SrSb2Co2O7 (C2) by PBE+U -> average volume per atom 17.4 Å^3/atom
MoTa (C2/m) by HSEsol -> average volume per atom 16.3 Å^3/atom
NbZr3Se8 (P-6m2) by GFN1-xTB (tight binding) (remark: doubtful: it relaxed to a cell whose proportions differ from the given one's by over 8%) -> average volume per atom 22.4 Å^3/atom
AlPdLa (P-6m2) by SCAN+rVV10 -> average volume per atom 23.1 Å^3/atom
C4H5BrClN3 (P-1), at 0.5 GPa by r²SCAN+rVV10 -> average volume per atom 11.3 Å^3/atom; vs lab value: C4H5BrClN3 (P-1) at ambient pressure: volume 11.97 Å³/atom (158 K, diffraction)
ZrMg2GeN4 (P2/m) by DFT-PBEsol -> average volume per atom 10.5 Å^3/atom
CuCaSrO2F2 (Cmcm) by r²SCAN+rVV10 -> average volume per atom 13.2 Å^3/atom
Zn2HgMgTe4 (C2) by PET-OMAD-S+D3(BJ) (machine-learned potential) -> average volume per atom 29.7 Å^3/atom
CdMg5 (Amm2) by DFT-PBEsol -> average volume per atom 21.8 Å^3/atom
SnV2 (I4/mmm), +4.5% biaxial strain in the (001) plane by DFT (r2SCAN) -> average volume per atom 16.4 Å^3/atom
Sn2HfS4Se2 (P-3m1) by r²SCAN+D3(BJ) -> average volume per atom 23.8 Å^3/atom
Al2Cr3B2 (Cmmm), -1% biaxial strain in the (001) plane by DFT (r2SCAN) (remark: not the ground state) -> average volume per atom 10.4 Å^3/atom
Sc2Sb4O8BrCl (I4/mmm) by DFT-PBEsol -> average volume per atom 14.6 Å^3/atom
PtZnY2O6 (C2/m) by hybrid DFT (HSE06) -> average volume per atom 11.9 Å^3/atom
Ga2Ir3Ta (P4/mmm), at 5 GPa by r²SCAN-L -> average volume per atom 14.4 Å^3/atom
TcTlCsFCl5 (Imm2) by DFT (r2SCAN) -> average volume per atom 27.3 Å^3/atom